First-principles data

BaAuIn3 intermetallic in #107, (100) slab, slab thickness = 7.1 Å; DFT-PBEsol; γ_surf: 0.73 J/m²
Ti4Co3Pd intermetallic in #166, neutral Pd vacancy, 32-atom supercell, elemental reference states; DFT-PBEsol; formation energy E_f: 1.31 eV
TiMoCoAl in F-43m; PBEsol+DMFT; long-time d-shell moment in the paramagnet (maximum over sites): 0.475 μB; maximum equal-time d-shell moment: 1.743 μB
Zr6TiVN2 in Cm; PET-OMat-S (machine-learned potential); largest normal-mode wavenumber at the simulation cell's Brillouin-zone center: 596.2 cm^-1
MgSbSe2I (100) in #12, slab thickness = 19.8 Å; DFT-PBEsol; ionization potential (IP): 5.39 eV
Mg2AuAl in Fmmm; DFT (r2SCAN); mean interatomic distance between gold and its 12 nearest neighbouring atoms: 2.923 Å
Sn2SiSe4 in #8; hybrid DFT (HSE06); lattice parameter a: 10.12 Å; b-axis length: 7.795 Å; c-axis lattice parameter: 6.441 Å; mass density: 4.378 g cm⁻³; ⟨d_NN⟩: 2.414 Å; cell angle beta (conventional cell): 119.8 deg
yttrium scandium oxide Y3ScO6 in #148, In replacing Y, 1/12 substitution; PET-OMat-S (machine-learned potential); energy of substitution: 5.40 eV
barium copper oxide BaCu2O2 in #141, Ni replacing Cu, 1/12 substitution; hybrid DFT (HSE06) (remark: doubtful: it includes the strain energy of another functional's geometry); energy of substitution: -0.28 eV
copper oxide CuO in #131, P replacing O, 5% P-doped; DFT (r2SCAN); lattice parameter a: 2.924 Å; c-axis lattice parameter: 5.149 Å; mean dopant–neighbour distance over the 4 closest atoms: 2.166 Å; relative change in mean atomic volume: 2.589 %
Zr2TiSe6, sheet; HISS; calculated widest band gap in the vicinity of the Fermi level: 1.250 eV; calculated energy of the lowest unoccupied state relative to the highest occupied state: 1.250 eV
potassium palladium fluoride K2PdF4 in #12, (110) slab, slab thickness = 15.0 Å; DFT (r2SCAN); γ_surf: 0.34 J/m²
yttrium niobium carbide Y2Nb2C3 in #2, neutral interstitial N, 35-atom supercell, elemental reference states; r²SCAN+D3(BJ); formation energy E_f: -2.84 eV
Hf2TaSe4Te2 in #156, neutral Ta vacancy, 36-atom supercell, elemental reference states; PET-OMAD-S (machine-learned potential) (remark: doubtful: it includes the strain energy of another functional's geometry); formation energy E_f: 2.11 eV
Ga5Al3As8 in R3m, Si substituting for Al (site 2 of 3), 1 in 9; DFT-PBEsol; energy of substitution: 1.62 eV
B3N2As (100) in #119, slab thickness = 4.2 Å; DFT-PBEsol; γ_surf: 1.06 J/m²
Mg3PdZn intermetallic in #12; DFT-PBEsol; cell volume per atom: 17.3 A^3/atom
MgGa intermetallic in #187, (11-20) slab, slab thickness = 6.3 Å; HSE12; calculated bandgap energy: 0.00 eV
tin selenide SnSe in #11, 2D form, 2-layer slab; rVV10 (remark: doubtful: the cells may differ in a second way, such as a distortion that only some of them made, so their differences needn't come from the stated change); calculated bandgap energy: 0.83 eV [experiment: SnSe (alpha phase, Pnma): band gap 1.4 eV (few layers, film, 6 layers, 4.2 K, scanning tunneling spectroscopy)]
Na4TaNb3Se6Te2 in Cm; DFT-PBEsol (remark: doubtful); m_h* (harmonic average over directions): 0.766 m_0
barium strontium antimonide Ba3Sr2Sb3 in #193, neutral Sb vacancy, 32-atom supercell, elemental reference states; DFT (r2SCAN); formation energy E_f: 3.74 eV
Ca2Cr3O8 in C2/m, (110) surface, 10.2 Å film; hybrid DFT (HSE06) (remark: doubtful: the cells may be in different spin or electronic states, so their differences needn't come from the stated change); EA: 4.67 eV
calcium platinum phosphide CaPt3P in #107, neutral interstitial Ca, 25-atom supercell; r²SCAN+SOC; N(E) within ~0.4 eV of E_F: 0.354 states/eV per atom
Pb5SnSe6 in Amm2, sheet, 1 layer; DFT (LDA) (remark: doubtful); ionization potential (IP): 4.61 eV